First-principles data

| formula | space group | system | experiment | theory | remark | result |
|---|---|---|---|---|---|---|
| Nb2Mn3Al | P63/mmc | wavelength: 633, thickness: 10 | - | r²SCAN | - | yellowness (b*) 2; C* 3; flat-surface absorptance averaged over the solar spectrum 40 %; luminous transmittance in daylight (10 nm film) 18 % |
| SrSiTeO₆ | #149 | - | - | r²SCAN | - | optical dielectric constant calculated with r2SCAN 3.13 |
| LuBi₂O₄Br | #123 | - | volume 16.82 Å³/atom (diffraction) | r²SCAN+rVV10 | - | V/N 16.8 Å^3/atom |
| Ta₂V₃Si (202̄1) surface | #194 | - | - | r²SCAN | - | surface energy σ 2.75 J m⁻² |
| ZnGaAsS | #160 | - | - | HSE06+D3 | - | magnetization M 0.00 μ_B/atom |
| BiTiNbO6 | Pna21 | - | - | r²SCAN | - | V/N 12.3 Å^3/atom |
| ZnBe₂Te₃ | #9 | - | - | HSEsol | - | theoretical band-gap energy 2.60 eV |
| NaCdCl₃ | #62 | - | - | the Bethe-Salpeter equation (on r²SCAN's bands) | - | Eb^BSE (lowest singlet exciton) 0.802 eV; ΔEST 148.3 meV; f_osc (first bright exciton, optimal polarization) 1.0 per nm³; total oscillator strength density of the lowest-lying bright exciton 0.34 per nm³; splitting between the lowest singlet and the first non-dark singlet 51 meV; energy separation from S1 to the first bright excitonic state 51 meV |
| Ca₂Cu₃Ga₆ | #167 | - | - | r²SCAN-L | - | ρ 5.98 g/cm^3 |
| Hg2TeO5 | Pna21 | - | - | HSE06, with r²SCAN's spin-orbit correction | - | theoretical energy gap of the photodiode's absorbing layer 1.85 eV |
| ZnIn₂TeS₃ | #10 | - | - | phonons at Γ and the response to a field (r²SCAN+rVV10) | - | static permittivity entered in the AMSET transport calculation 10.9; effective polar phonon energy 31 meV |
| Ba2CdAs2 | Cmc21 | - | - | r²SCAN+rVV10 | - | lattice thermal conductivity along the a axis at 300 K from the Boltzmann transport equation with r2SCAN 2.12 W/(m·K); b-axis κl at T = 300 K obtained by solving the BTE with the r²SCAN functional 1.03 W/(m·K); lattice thermal conductivity along [001] at 300 K obtained by solving the BTE with r2SCAN force constants 1.49 W/(m·K); phonon mean-free-path at a normalised accumulated thermal conductivity of 0.5 at 300 K (Peierls–Boltzmann equation, r²SCAN) 31.9 nm; isotropic average of the lattice thermal conductivity tensor at 300 K without isotopic disorder (phonon Boltzmann equation, r2SCAN meta-GGA) 1.55 W/(m·K); 4ph scattering rate Γ_4ph normalised by the total rate for heat-carrying modes at 300 K (BTE with r2SCAN force constants) 5.0 % |
| CaMo2O4 | Fd-3m | - | - | r²SCAN+U+rVV10 | - | B0 151 GPa |
| HfNbB₂ | #38 | - | - | r²SCAN | - | magnetization M 0.00 μ_B/atom |
| TiSi₂O₆ | #15 | - | - | Boltzmann equation in r²SCAN | - | fractional contribution of intermode tunnelling to κph at T = 300 K from the phonon Boltzmann equation in r2SCAN 4.41 %; lattice thermal conductivity anisotropy ratio κ_max/κ_min at 300 K (BTE, r2SCAN) 1.62; lattice thermal conductivity along the least conductive direction at 300 K (BTE, r2SCAN) 8.50 W/(m·K); average phonon linewidth-to-frequency ratio at 300 K from the Boltzmann transport equation with r2SCAN 1.21 %; Tr(κL)/3 (r2SCAN, T = 300 K) 10.35 W/(m·K) |
| V₅SiB₂ T2 phase | - | - | - | r²SCAN | - | RMS Fermi velocity vF,rms 3.08 10⁵ m/s; plasma energy along the a direction 2.94 eV; ħω_p,b 2.94 eV; Drude plasma frequency for E ∥ c 3.23 eV |
| Y3Bi2Se | P-3m1 | - | - | r²SCAN+rVV10 | - | ρ 7.39 g/cm^3; signed distance to the hull of all other phases (positive above) 18 meV atom⁻¹; atomisation energy per atom 4.89 eV/atom; density of states at the Fermi level 0.28 per eV per atom |
| CuAsTe | #62 | wavelength: 2500, thickness: 10 | - | r²SCAN+rVV10, from the optical spectrum | - | plasma frequency of the conduction electrons 1.85 eV |
| Hf₂Zr₃N₄ | #12 | - | - | r²SCAN | - | ΔEf -1.74 eV/atom |
| MoTe₂ | #11 | - | formation enthalpy -84 kJ/mol (powder, 298.15 K, quoted from O'Hare and Hope) | r²SCAN+rVV10 | - | ΔEf -0.29 eV/atom |
| Pb₃ZrTi₂O₉ | #25 | - | - | r²SCAN | - | ΔEf -2.59 eV/atom |
| Cu₂CdSiS₄ | #121 | - | - | r²SCAN | - | ΔEf -0.64 eV/atom |
| Sr3Al3NbSi2O14 | P321 | - | - | HSE | - | theoretical direct gap Eg^dir 5.76 eV; bandgap calculated with spin–orbit coupling (SOC) 5.72 eV; ρ 4.05 g/cm^3; signed distance to the hull of all other phases (positive above) -4 meV atom⁻¹ |
| EuB2S4 | P21/c | temperature: 300 | - | HSE | without scattering by spins | highest principal lattice thermal conductivity at 300 K from the Peierls–Boltzmann equation with the HSE06 hybrid functional 2.70 W/(m·K); mean lattice contribution to the thermal conductivity at 300 K with all elements monoisotopic (Boltzmann equation, HSE06) 2.00 W/(m·K); κph(300 K) along a from HSE06 Boltzmann transport calculations 1.50 W/(m·K); BTE-calculated LTC along the b axis at 300 K using HSE06 1.98 W/(m·K); HSE06 lattice thermal conductivity κ_lat in the c direction at 300 K from the phonon Boltzmann equation 2.68 W/(m·K) |
| SrAl₄O₇ | #15 | - | volume 13.03 Å³/atom (diffraction) | r²SCAN | - | V/N 13.1 Å^3/atom |
| Ta₈Fe | #139 | - | - | r²SCAN | - | ρ 16.07 g/cm^3; signed distance to the hull of all other phases (positive above) 51 meV atom⁻¹; atomisation energy per atom 7.57 eV/atom; density of states at the Fermi level 1.03 per eV per atom |
| Cs2HgSe2 | I4/mmm | - | - | HSEsol | - | ΔEf -0.99 eV/atom |
| YInO3 | Pnma | - | - | r²SCAN+rVV10 | - | magnetization M 0.00 μ_B/atom |
| TiSnO4 | Cmmm | (100) surface | - | r²SCAN | - | surface energy σ 1.32 J m⁻² |
| Bi2OSe2 | P4/nmm | - | - | PBEsol, with HSE06's band energies | - | weighted electron mobility μ(m*_DOS/me)^(3/2) 310 cm2/V·s; μe ∥ c in a uniaxial crystal 10 cm2/V·s |
| Ta₂Te | #129 | - | - | r²SCAN+rVV10 | - | B0 73 GPa |
| SrPd₄Si₂ (2 0 1) surface | #136 | - | - | r²SCAN | - | WF 3.60 eV |